Calculated properties

Crystal  Symmetry  Case  experiment  Method  Remark  Result
MoVS₄ (molybdenum vanadium sulfide)  -  As_S center (next to 2 Mo and 1 V) in a sheet, 1-in-24 replacement  -  DFT-HSE06  -  density of states within about 0.4 eV of the Fermi level 0.254 states/eV per atom
orthorhombic RbIO₃(100) surface  Pmn2₁  12.6 Å thin film  bulk RbIO3 (R3m): band gap 4.0 eV (powder)  HISS+SOC  -  calculated smallest direct gap 5.128 eV
tetragonal intermetallic Zr₄WZn₃(110) surface  P4/mmm  11.8 Å thin film  -  DFT-HSE06  doubtful: it includes the strain energy of another functional's geometry  surface energy 1.97 J/m2
Cu2ZnGeTe4  I-42m  V substituting for Zn, 1 in 5  -  SCAN0  -  largest spin moment on one atom 2.267 μB
TiV3Ru2Si4  Amm2  -  -  DFT-r2SCAN  doubtful: the cell and its end members may not have kept one structure  energy of mixing from Ti2RuSi2 and V2RuSi2 in the P4/mbm structure 13.75 meV/atom
La9In3O2  P-3m1  -  -  DFT-r2SCAN  -  lattice constant a 7.229 Å; lattice constant c 8.873 Å
tetragonal intermetallic MgTi₂Sn  P4/mmm  Pb_Mg center, 1-in-8 replacement  -  DFT (LDA)  doubtful: it includes the strain energy of another functional's geometry  substitution energy 0.33 eV
orthorhombic Zr₂TiN (zirconium titanium nitride)  Immm  (010) face, 4.1 Å thin film  -  PET-OMAD-S (machine-learned potential)  -  surface energy 1.76 J/m2
tetragonal VW₂Si₆ (vanadium tungsten silicide)  I4/mmm  (110) face, 4.5 Å thin film  -  optB88-vdW  -  density of states within about 0.2 eV of the Fermi level 0.827 states/eV per atom
monoclinic Ru₂O₅ (ruthenium oxide)  C2/m  (001) face, 9.7 Å thin film  -  BEEF-vdW  -  surface energy 0.59 J/m2
triclinic Mo₄Sc₄B₅C  P1  -  -  DFT-r2SCAN  -  density 5.340 g/cm³; mean distance to the nearest neighbour 2.181 Å; lattice constant a 5.785 Å; lattice constant b 6.457 Å; lattice constant c 6.460 Å; mean distance from C to its 2 nearest neighbours 2.064 Å
cubic MgTi₃C (magnesium titanium carbide)  Pm3̄m  Sn_Mg center, 1-in-8 replacement  -  r2SCAN+SOC  doubtful: it includes the strain energy of another functional's geometry  substitution energy -1.83 eV
intermetallic Sr₂Ni₃  -  thin (100)-oriented layer, thickness ~8 Å, Ca replacing the outermost Sr atoms  -  HISS  doubtful: the cells may be in different spin or electronic states, so their differences needn't come from the stated change  density of states within about 0.2 eV of the Fermi level 0.329 states/eV per atom
cubic intermetallic Ca₂PdAu  Fm3̄m  -  -  DFT-r2SCAN  -  lattice constant a 7.117 Å; density 7.068 g/cm³; mean distance to the nearest neighbour 3.082 Å; shortest distance between two atoms 3.082 Å
tetragonal ordered GaAs₀.₇₅Sb₀.₂₅  I4̄2m  Pb_Ga center, 1-in-20 replacement  -  PET-MAD-S 1.6 (machine-learned potential)  -  substitution energy 1.43 eV
rhombohedral ScYCSe(112̄0) surface  R3m  5.4 Å thin film  -  r2SCAN+rVV10  -  electron affinity 2.84 eV